Computed values

Task: estimate the DFT-r2SCAN result for GaTaO2 in Pmma.
Answer: volume 14.9 Å³ per atom

Q: What does DFT-r2SCAN give for W3N5 in C2?
A: The volume is 13.8 Å³ per atom.

Q: What does DFT-r2SCAN give for Sm3YS4 in Pm-3m?
A: The volume is 22.4 Å³ per atom.

Task: estimate the DFT-HSE06 result for Al12O17 in Cmcm.
Answer: volume 10.6 Å³ per atom

Q: What does DFT-PBEsol give for Mn2FeGa7N10 in P-4m2?
A: The volume is 10.8 Å³ per atom.

Q: What does r2SCAN+U give for Fe3WO6 in Pa-3?
A: The volume is 12.6 Å³ per atom.

Q: What does r2SCAN+rVV10 give for Ga2Sn2O6(N2O2) in Pnnm?
A: The volume is 13.2 Å³ per atom.

Q: What does r2SCAN+rVV10 give for ThCu5Sb3 in P4/nmm?
A: The volume is 18.2 Å³ per atom.

Task: estimate the r2SCAN+rVV10 result for NbNi2As3 in Pnma.
Answer: volume 15.1 Å³ per atom

Q: What does r2SCAN+U give for Li3MgNiCrMo2O8 in C222?
A: The volume is 9.5 Å³ per atom.

Task: estimate the DFT-r2SCAN result for BaPdAl2O5 in C2.
Answer: volume 14.5 Å³ per atom

In the lab, SrHI (P4/nmm) shows a volume of 26.91 Å³/atom (diffraction).
Task: estimate the DFT-r2SCAN result for SrHI in P4/nmm.
Answer: volume 27.4 Å³ per atom